compound & symmetry & case & measured & method & remark & average volume per atom [A^3/atom] \\
\hline
TaW4 & R-3m, rhombohedral & -1% biaxial strain in the (11-20) plane & - & r²SCAN & - & 16.1 \\
CuSc3P2Te2 & P-4m2, tetragonal & - & - & PET-OMat-S+D3(BJ) (machine-learned potential) & doubtful: it relaxed to a cell whose proportions differ from the given one's by over 8% & 24.3 \\
V3S2 & I4/mmm, tetragonal & - & - & r2SCAN+D3(BJ) & - & 14.3 \\
ordered FeSn1.5Si0.5 & I4mm, tetragonal & - & - & GGA-PBEsol & - & 17.1 \\
Fr2HfF6 & P-3m1, trigonal & - & - & r²SCAN & - & 20.7 \\
Na3AgAu2C6 & C2/m, monoclinic & - & - & r²SCAN & - & 18.1 \\
GaAl4N2As3 & R3m, rhombohedral & +0.75% biaxial strain in the (0001) plane & - & r²SCAN & - & 17.7 \\
HgPb4S5 & R-3m, rhombohedral & - & - & r2SCAN+rVV10 & - & 25.0 \\
MgSn4Se5 & R-3m, rhombohedral & +0.5% biaxial strain in the (0001) plane & - & HSE & - & 26.2 \\
Y3Au2Ga & P4/mmm, tetragonal & +1.5% uniaxial strain along [100] & - & r²SCAN & - & 23.1 \\
ZrNbW & Imma, orthorhombic & - & - & PET-OMAD-S (machine-learned potential) & - & 18.8 \\
Nb4N5 & I4/m & +0.8% biaxial strain in the (001) plane & unstrained Nb4N5 (I4/m): volume = 11.28 Å³/atom (diffraction) & PET-MAD-S 1.6 (machine-learned potential) & - & 11.4 \\
CaSnTeO6 & P312 & - & - & r²SCAN & - & 13.4 \\
B2 cobalt monosilicide & - & - & - & PET-OMat-S (machine-learned potential) & - & 10.8 \\
LaZrPb & P4/nmm & - & - & r²SCAN & - & 30.0 \\
GaIn3PAs3 & Pmm2 & - & - & HISS & - & 25.7 \\